formula, space group, system, theory, remark, work function [eV], measured
Bi₂Pt(100) surface, No. 139, t_film = 6.8 Å, PBE, -, 4.3, -
SrCoNiAs2, I-4m2, "(100) surface, 6.0 Å film", PBE, -, 3.8, -
Sn₆CuAu₅(101̄0) surface, No. 164, t_film = 3.8 Å, PBE, -, 4.4, -
ZrTiN, Cmmm, "(010) surface, 11.5 Å film", PBE, -, 3.3, -
Cu₃Co(111) surface, No. 221, t_film = 4.1 Å, PBEsol, -, 4.9, -
LaCu2Ge2, I4/mmm, "(100) surface, 4.2 Å film", PBE, -, 3.9, -
Mo₅As₄(110) surface, No. 87, t_film = 6.8 Å, r2SCAN, -, 4.2, -
AlB2-type MgB₂(112̄0) surface, No. 191, t_film = 4.6 Å, PBE+D3(BJ), -, 4.4, -
ReSb4, P-1, "(010) surface, 6.5 Å film", PBEsol, -, 4.3, -
CdH₂(111) surface, No. 225, t_film = 11.7 Å, PBE, "doubtful: the cells may differ in a second way, such as a distortion that only some of them made, so their differences needn't come from the stated change", 4.0, -
ordered PtSe₁.₅Te₀.₅, -, "neutral Te-on-Pt antisite defect (next to 6 Se) in a sheet, 24-atom supercell", PBEsol, doubtful, 5.1, -
Pd(111) surface, -, t_film = 6.8 Å, PBEsol, -, 5.4, work function = 5.55 eV ((111) face)
Ru2Al3, I4/mmm, "(001) surface, 21.5 Å film", PBE, -, 3.3, -
TiSi2, -, "(001) film, about 8 Å thick, with Nb for the outermost Ti", PBE, -, 4.0, -
HfTiN2, P4/mmm, "(110) surface, 6.6 Å film", PBE, -, 2.5, -
TaSnS4, P2/m, "sheet, 2 layers", optB88-vdW, -, 5.9, -
Z-phase CrNbN(100) surface, -, t_film = 6.0 Å, PBEsol, -, 4.0, -
AlRu, -, "slab model of the (110) surface, ~11 Å thick, outermost Al replaced by Ge", PBE, -, 4.7, -
WTaS₄, -, "substitutional Nb on the Ta site in a sheet, 1-in-6 replacement", PBE, -, 5.8, -
NiPdSi₂(010) surface, No. 26, t_film = 11.7 Å, PBE, -, 4.2, -
2-MnP4, P-1, "(010) surface, 10.8 Å film", PBE, doubtful, 5.2, -
beta-AlLi(110) surface, -, t_film = 20.2 Å, PBEsol, -, 4.1, -
B2 CuPd(110) surface, -, t_film = 10.5 Å, PBEsol, -, 5.2, -
ordered Sb₂Se₁.₅Te₁.₅, -, "substitutional P on the Te site (site 3 of 3) in a sheet, 1-in-6 replacement", TPSS, doubtful, 5.2, -
SnZrSe₄, No. 10, "2D form, number of layers: 1", LDA, -, 6.0, -
Ta₃CN₂(010) surface, No. 38, t_film = 9.2 Å, PBE, -, 4.5, -
Al₂CuRu(110) surface, No. 123, t_film = 4.3 Å, PBEsol, -, 4.8, -
Ge2Sb2Te5, Cm, "(010) surface, 9.0 Å film", r2SCAN, doubtful, 4.7, "Ge2Sb2Te5 (metastable rock salt, Fm-3m): work function = 5.1 eV (film, (111) face, laser photoemission)"
B2 RuSc(110) surface, No. 221, t_film = 9.1 Å, PBE, -, 4.0, -
MnFeNi, P3m1, "(11-20) surface, 4.9 Å film", PBE, doubtful, 4.5, -
rutile CrO₂(100) surface, No. 136, t_film = 4.4 Å, vdW-DF-cx, -, 5.8, -
ZnCdMg₂O₄(010) surface, No. 38, t_film = 4.0 Å, PBE, -, 4.8, -